Calculated properties

Bi3Sn2Hg2As [No. 5] by TASK → computed band gap 0.00 eV
GaTlCu2S4 [No. 82] by MS0 (remark: doubtful: the gap is so narrow that the bands may be crossed or inverted) → computed band gap 0.08 eV
HgPO2I [No. 11] by DD-r²SCANH → computed band gap 2.89 eV
SnZnSc2O6 [No. 146], -2% axial strain in the [0001] direction by GW (G₀W₀@r²SCAN) → computed band gap 5.13 eV
Ga4CuIr [No. 123] by r²SCAN+rVV10 → computed band gap 0.00 eV
RuPtO4 [Cmmm], +2.4% biaxial strain in the (001) plane by HISS (remark: doubtful: the run may have ended in a false, metastable or unconverged electronic or spin state) → computed band gap 0.59 eV
BaPbTe2 [R-3m] by HSE06 hybrid DFT → computed band gap 2.23 eV
BiCdSrF [No. 129], -1% axial strain in the [110] direction by r²SCAN+D3(BJ)-ATM → computed band gap 0.89 eV
Ga2PdY [No. 166] by r2SCAN meta-GGA → computed band gap 0.00 eV
InLiMg2S4 [No. 121] by HISS → computed band gap 4.33 eV
SrSnV2O8 [P-3m1] by CAM-B3LYP+SOC → computed band gap 7.97 eV
WMo3N4 [P-3m1] by DFT-LDA → computed band gap 0.00 eV
KNaBaSn [F-43m] by TASK → computed band gap 1.87 eV
Ba2ScSbO6 [Fm-3m] by optB88-vdW → computed band gap 2.72 eV [lab value: band gap = 4.2 eV (powder, diffuse reflectance)]
zinc blende AlP, +1.5% equibiaxial strain in (111) by HSE06 hybrid DFT → computed band gap 2.22 eV [lab value: unstrained AlP (F-43m): band gap = 2.5 eV (4 K, excitonic edge of the indirect gap)]
Li2KAs [No. 59] by HSEsol → computed band gap 1.37 eV
CuGdO2 [No. 194], -3% biaxial strain in (0001), no Poisson relaxation by HSE06 hybrid DFT → computed band gap 3.84 eV
Nb3HfC4 [No. 65] by DFT (PBEsol) → computed band gap 0.00 eV
Ge3Pb3C2 [No. 160] by r2SCAN meta-GGA → computed band gap 0.00 eV
In3ScO6 [R-3] by GW (G₀W₀@HSE06) → computed band gap 3.88 eV
SnCdNaKS4 [No. 82] by DFT-LDA (remark: doubtful: it relaxed to a cell whose proportions differ from the given one's by over 8%) → computed band gap 1.84 eV
Sn2GeSe3 [No. 156], -1.6% equibiaxial strain in (11-20) by DFT (PBEsol) → computed band gap 0.00 eV
CdIn2S4 [I-4], on the lattice of CdGa2S4 by DFT (PBEsol) (remark: doubtful) → computed band gap 1.39 eV [lab value: unstrained CdIn2S4 (Fd-3m): band gap = 2.2 eV (single crystal, 0 K, electrical measurements)]
TiCaF6 [No. 225], +2% axial strain in the [110] direction by WC → computed band gap 4.86 eV
KHClI [No. 6] by DFT (PBEsol) → computed band gap 4.05 eV
Mg2Ge4S3Se3 [No. 8] by evGW@r²SCAN → computed band gap 0.80 eV
KAsS2 [P-3m1] by HISS → computed band gap 1.63 eV
LaBN2 [No. 166], -1.5% equibiaxial strain in (10-10) by TASK → computed band gap 4.55 eV
Bi2SbS [R-3m] by r2SCAN meta-GGA → computed band gap 0.00 eV
Cl [Cmce], at 2 GPa by optB86b-vdW → computed band gap 2.12 eV
CdO [F-43m], at 12 GPa by HSE06 hybrid DFT → computed band gap 1.00 eV [lab value: CdO (Fm-3m) at ambient pressure: optical gap = 2.5 eV (direct)]
Ag4Au [No. 71] by HSE06 hybrid DFT → computed band gap 0.00 eV